When Zr16Cd5Ga5N8 (P-6m2) is calculated with r2SCAN, the computed bandgap is 0.00 eV. We ran G0W0 with spin-orbit coupling on LaYGe2O7 (Imma, #74) and found that its computed bandgap is 5.09 eV. We ran HSE06 on BaPb2F6 (I4/mmm, #139) and found that its computed bandgap is 5.48 eV. We ran HSE06 on ordered In0.5Ga0.5N (C2, #5) and found that its computed bandgap is 1.16 eV. Experimentally, In0.5Ga0.5N (alloy, wurtzite, P63mc) has a band gap of 1.75 eV (film, 295 K, optical absorption). We ran r2SCAN on Ba2Sc8In2Ga2O3 (I4/mmm, #139) and found that its computed bandgap is 0.00 eV. We ran r2SCAN on Na5CuHf3Te3O18 (P-1, #2) and found that its computed bandgap is 0.86 eV. When Al4GeSb2Te (I-42m, #121) is calculated with G0W0 with spin-orbit coupling, the computed bandgap is 1.65 eV. We ran HSE06 on tetragonal LiYO2 and found that its computed bandgap is 5.91 eV. When Pr3ErO6 (R-3, #148) is calculated with HSE06 (remark: 4f levels left out), the computed bandgap is 5.44 eV. When Sc2HfSiO4(AsO4)2 (Imma) is calculated with r2SCAN, the computed bandgap is 4.17 eV. When Cd2ZnTeSe2 (P3m1, #156) is calculated with r2SCAN, the computed bandgap is 0.38 eV. When LaCd3PSe3 (R3m, #160) is calculated with DD-r2SCANH with spin-orbit coupling, the computed bandgap is 2.03 eV. We ran HSE06 on NaCrP (P4/nmm) and found that its computed bandgap is 0.00 eV. When CsAlSb4Si2Se12 (P-42c) is calculated with HSE06, the computed bandgap is 2.41 eV. We ran HSE06 on BaHo3(OH)10F·H2O (P1, #1) (remark: 4f levels left out) and found that its computed bandgap is 6.27 eV. When Zn2SnSiAs4 (I-4) is calculated with r2SCANh, the computed bandgap is 1.51 eV. When Rb7CaSbTe3 (Immm, #71) is calculated with HSE06, the computed bandgap is 1.41 eV. When Mg2Ge3O8 (P4_332, #212) is calculated with HSE06, the computed bandgap is 5.41 eV. When Ca2TiSiO6 (P2_1/c, #14) is calculated with HSE06, the computed bandgap is 4.42 eV. We ran r2SCAN on Cu2NiTe2 (P2_1/m, #11) and found that its computed bandgap is 0.00 eV. We ran HSE06 on BaSr2Mg2Cu2As2P2 (P-3, #147) and found that its computed bandgap is 1.15 eV. We ran HSE06 on Ba2PdSe3 (Immm, #71) and found that its computed bandgap is 0.00 eV. We ran r2SCAN on NiCu6Al8 (Pm-3m, #221) and found that its computed bandgap is 0.00 eV. When ordered GaTe0.5Se0.5 (R3m, #160) is calculated with HSE06, the computed bandgap is 1.41 eV. When GaTe0.5Se0.5 (alloy, monoclinic, C2/m) is measured, the band gap is 1.8 eV (nanostructure, photoluminescence). When MgRe2N4 (Cmc21) is calculated with HSE06, the computed bandgap is 1.04 eV. We ran HSE06+D3 on AgCuP2N4 (I-4, #82) and found that its computed bandgap is 3.69 eV. When SrO2 (Pna2_1, #33) is calculated with HSE06, the computed bandgap is 5.53 eV. When SbPO4 (P2_1/m, #11) is calculated with HSE06, the computed bandgap is 5.56 eV. When Be2Si2AsP3 (C2, #5) is calculated with G0W0 with spin-orbit coupling, the computed bandgap is 1.90 eV. We ran G0W0 with spin-orbit coupling on CdSe2 (Pbca) and found that its computed bandgap is 1.47 eV. When monoclinic NiWO4 is calculated with HSE06, the computed bandgap is 3.95 eV. In experiments on it, the band gap is 3.0 eV (monoclinic wolframite, powder, 300 K, optical absorption). We ran HSE06 on BaCu2SnSe4 (P3_121, #152) and found that its computed bandgap is 1.18 eV. As measured, BaCu2SnSe4 (Ama2) has an optical gap of 1.72 eV (roughly, at an unstated temperature).